Y$_{3}$InS (#221); PET-MAD-S 1.6 (machine-learned potential); bulk modulus: 73 GPa
wurtzite MgSe (P63mc); PET-OMAD-S (machine-learned potential); bulk modulus: 49 GPa; vs experimental value: MgSe (Fm-3m): bulk modulus 62.8 GPa (powder, energy-dispersive X-ray diffraction under pressure)
NaBTiO$_{4}$ (#82); DFT-PBEsol; bulk modulus: 60 GPa
BaSrZnMoO6 (F-43m); LDA+U; bulk modulus: 161 GPa
Hg$_{2}$PdCu$_{3}$ (#164); PET-OMat-S (machine-learned potential); bulk modulus: 112 GPa
CsCdP (#187); DFT-PBEsol; bulk modulus: 32 GPa
ScCoFeGe$_{2}$ (#119); DFT-PBEsol; bulk modulus: 151 GPa
InSeO3F (No. 11); SevenNet-l3i5 (machine-learned potential) (remark: doubtful: the cell is unstable against strain in DFT); bulk modulus: 70 GPa
Mo$_{6}$GaSi (#200); DFT-PBEsol; bulk modulus: 258 GPa
TaWV2C4 (P2/m); DFT-PBEsol; bulk modulus: 340 GPa
TiSn2Se6 (R-3); rVV10; bulk modulus: 38 GPa
BaCuSn (P-6m2); DFT-HSE06; bulk modulus: 40 GPa
CaNi$_{4}$GeP$_{2}$ (#123); DFT-PBEsol; bulk modulus: 145 GPa
CoNiB$_{2}$ (#38); DFT-HSE06; bulk modulus: 309 GPa
HfNbTa$_{2}$C$_{4}$ (#10); PET-OMat-S (machine-learned potential); bulk modulus: 284 GPa
ScSbSe$_{3}$ (#11); DFT-PBEsol; bulk modulus: 28 GPa
AuGaSe$_{2}$ (#5); DFT-PBEsol; bulk modulus: 39 GPa
Au$_{2}$AgSn (#119); DFT-PBEsol; bulk modulus: 119 GPa
NbW$_{2}$MoC$_{4}$ (#35); DFT-PBEsol; bulk modulus: 365 GPa
LiSr2LaSe4 (P2/m); HISS; bulk modulus: 46 GPa
TiIr$_{5}$ (#65); DFT-PBEsol; bulk modulus: 343 GPa
MoSi4C5 (P3m1); DFT-PBEsol; bulk modulus: 222 GPa
InGa$_{2}$Al$_{2}$As$_{5}$ (#119); DFT-r2SCAN; bulk modulus: 71 GPa
In$_{2}$S$_{2}$Se (#109); PET-OMat-S (machine-learned potential); bulk modulus: 17 GPa